## ordered Hg0.5Zn0.5S0.5Te0.5 [R3m, no. 160]
GGA-PBEsol results
shear modulus (Hill average): 20.45 GPa
Young's modulus (Hill average): 54.55 GPa
elastic constant C11: 86.96 GPa
elastic constant C12: 39.98 GPa
elastic constant C13: 35.50 GPa
elastic constant C33: 96.92 GPa

## Al3P2As [P3m1, no. 156]
PET-OMat-S (machine-learned potential) results
shear modulus (Hill average): 44.13 GPa
Young's modulus (Hill average): 111.1 GPa
elastic constant C11: 143.6 GPa
elastic constant C12: 47.72 GPa
elastic constant C13: 38.39 GPa
elastic constant C33: 153.5 GPa

## C15 NaPt2 [Fd-3m]
GGA-PBEsol results
shear modulus (Hill average): 77.04 GPa
Young's modulus (Hill average): 195.8 GPa
elastic constant C11: 219.7 GPa
elastic constant C12: 103.6 GPa
elastic constant C44: 93.16 GPa
Poisson's ratio (Hill average): 0.271

## MoAlB MAB phase
PET-OMAD-S (machine-learned potential) results
shear modulus (Hill average): 141.4 GPa
Young's modulus (Hill average): 343.3 GPa
Poisson's ratio (Hill average): 0.214
longitudinal speed of sound in a polycrystal: 7.758 km/s
transverse speed of sound in a polycrystal: 4.679 km/s
elastic Debye temperature: 683.1 K
measured: shear modulus = 151.2 GPa (layered orthorhombic MoAlB, ceramic, 300 K, resonant ultrasound spectroscopy), Young's modulus = 372.9 GPa (layered orthorhombic MoAlB, ceramic, 300 K, resonant ultrasound spectroscopy), Debye temperature = 676 K (from the low-temperature heat capacity, on a polycrystal)

## NbMo [P21/m]
PET-OMAD-S (machine-learned potential) results
shear modulus (Hill average): 59.66 GPa
Young's modulus (Hill average): 162.9 GPa
Poisson's ratio (Hill average): 0.365
longitudinal speed of sound in a polycrystal: 5.407 km/s
transverse speed of sound in a polycrystal: 2.492 km/s
elastic Debye temperature: 329.5 K
measured: Nb0.5Mo0.5 (alloy, bcc, Im-3m): Debye temperature = 380 K (calorimetric)

## KF [Fm-3m, no. 225]
GGA-PBE results
shear modulus (Hill average): 16.82 GPa
Young's modulus (Hill average): 42.42 GPa
elastic constant C11: 60.73 GPa
elastic constant C12: 14.01 GPa
elastic constant C44: 13.47 GPa
highest zone-centre vibration of the computed cell: 193.9 cm⁻¹
measured: shear modulus = 16.4 GPa, Young's modulus = 41 GPa, C11 = 64.9 GPa (cubic, single crystal, 295 K), C12 = 14.6 GPa (single crystal, 300 K), C44 = 12.5 GPa (single crystal, 300 K)

## ordered BaSe0.75S0.25 [Pm-3m, no. 221]
PET-OMAD-S (machine-learned potential) results
shear modulus (Hill average): 21.25 GPa
Young's modulus (Hill average): 54.11 GPa
highest zone-centre vibration of the computed cell: 128.6 cm⁻¹
energy of mixing from BaS and BaSe in the Fm-3m structure: 8.392 meV/atom
Poisson's ratio (Hill average): 0.273
longitudinal speed of sound in a polycrystal: 3.718 km/s

## KCl, at 8 GPa
PET-OMAD-S (machine-learned potential) results
shear modulus (Hill average): 13.27 GPa
Young's modulus (Hill average): 36.84 GPa
elastic constant C11: 132.9 GPa
elastic constant C12: 16.25 GPa
elastic constant C44: 1.43 GPa
Poisson's ratio (Hill average): 0.389
measured: KCl (Fm-3m) at ambient pressure: Young's modulus = 24.1 GPa, C11 = 40.32 GPa (single crystal, 300 K), C44 = 6.35 GPa (single crystal, 300 K); KCl (sylvite, Fm-3m) at ambient pressure: shear modulus = 9.4 GPa (isotropic polycrystal average), C12 = 6.9 GPa (single crystal, 298 K), Poisson's ratio = 0.27 (isotropic polycrystal average)

## Ca3NSb [Pm-3m, no. 221], +1.2% uniaxial strain along [001]
GGA-PBEsol results
shear modulus (Hill average): 52.46 GPa
Young's modulus (Hill average): 122.2 GPa
energy relative to the unstrained cell: 1.178 meV/atom
uniaxial stress, positive in tension: 1.451 GPa
Poisson's ratio (Hill average): 0.164

## wurtzite InAs [P63mc]
PET-OMAD-S (machine-learned potential) results
shear modulus (Hill average): 24.31 GPa
Young's modulus (Hill average): 63.15 GPa
elastic constant C11: 86.50 GPa
elastic constant C12: 39.99 GPa
elastic constant C13: 29.89 GPa
elastic constant C33: 98.68 GPa
measured: InAs (F-43m): shear modulus = 28 GPa, Young's modulus = 74 GPa

## Zn2SO [P-4m2, no. 115]
GGA-PBEsol results
shear modulus (Hill average): 34.93 GPa
Young's modulus (Hill average): 94.19 GPa
highest zone-centre vibration of the computed cell: 426.5 cm⁻¹
Poisson's ratio (Hill average): 0.348
longitudinal speed of sound in a polycrystal: 5.539 km/s
transverse speed of sound in a polycrystal: 2.674 km/s

## matlockite (PbFCl) [P4/nmm]
GGA-PBEsol results
shear modulus (Hill average): 21.19 GPa
Young's modulus (Hill average): 56.63 GPa
elastic constant C11: 88.09 GPa
elastic constant C12: 46.36 GPa
elastic constant C13: 45.55 GPa